Computed values

As measured, GeO2 (P42/mnm) has a band gap of 4.68 eV (rutile, 10 K, optical absorption). When rutile GeO2 (P42/mnm) is calculated with GW (G0W0@PBE), the computed band gap is 3.3 eV. We ran HSE06 on Zr2AuGa3 (R-3m) (+2.4% biaxial strain in the (11-20) plane, other dimensions held) and found that its computed band gap is 0.0 eV. Experiment gives unstrained OPb (tetragonal, P4/nmm) a band gap of 1.9 eV (indirect). When tetragonal OPb (+2% uniaxial strain along [110]) is calculated with HSE06, the computed band gap is 2.0 eV. When trigonal Cu2Se2Sr (P-3m1) is calculated with PBEsol, the computed band gap is 0.5 eV. We ran PBEsol+DMFT on tetragonal Al4Co5Ta (P4/mmm) and found that its computed band gap is 0.0 eV. When triclinic C6H5FN2 (P-1) (at 4.5 GPa) is calculated with r2SCAN+D3(BJ), the computed band gap is 3.5 eV. When monoclinic CSi7Sn4 (Pm) is calculated with HSE06, the computed band gap is 0.0 eV. When rhombohedral Co2Ni2RuSi10 (R3m) is calculated with HISS, the computed band gap is 0.0 eV. We ran r2SCAN on monoclinic AlFeLa2O6 (C2/m) (+3% biaxial strain in the (001) plane) (remark: doubtful: two programs disagree under PBEsol) and found that its computed band gap is 1.5 eV. We ran HSE06 on LaRuSn (P4/nmm) and found that its computed band gap is 0.0 eV. We ran DSH on triclinic C4H4O2 (P-1) (at 1 GPa) and found that its computed band gap is 7.3 eV. We ran HSE06 on orthorhombic La2Ni3Pd4 (Fmmm) and found that its computed band gap is 0.0 eV. When LaOs2Ga2C (P4/mmm) is calculated with OFR2, the computed band gap is 0.0 eV. We ran HSE06 on trigonal Cs2I6U (P-3m1) and found that its computed band gap is 2.4 eV. When trigonal SSe7Sn3Zr (P3m1) is calculated with MVS, the computed band gap is 1.0 eV. When monoclinic Ga5InSe3Te3 (Cm) (+1% biaxial strain in the (001) plane) is calculated with HSE06+D3(BJ), the computed band gap is 1.7 eV. When trigonal MgS4Se2Zn5 (P3m1) (at 1 GPa) is calculated with GW (G0W0@HSE06), the computed band gap is 3.3 eV. When tetragonal AlNi12P3 (P4/mmm) is calculated with HSEsol, the computed band gap is 0.0 eV. When monoclinic C4H9N (P2_1/c) (+4.5% shear strain between [100] and [010]) is calculated with CAM-B3LYP (remark: doubtful: the cell may not be fully relaxed), the computed band gap is 8.7 eV. When tetragonal CdHgSe8Si2Tl4 (P-42m) is calculated with HSE06, the computed band gap is 1.4 eV. We ran HSE06 on monoclinic Cl3Co (C2/m) and found that its computed band gap is 3.1 eV. We ran r2SCAN+SOC on tetragonal Pd8STe (P-4) (+4.5% shear strain between [110] and [001]) and found that its computed band gap is 0.0 eV. We ran r2SCAN on PtCo2Cu2Al5 (C2/m) and found that its computed band gap is 0.0 eV. We ran PBEsol on Mn4CoIr3 (I4/mmm) and found that its computed band gap is 0.0 eV.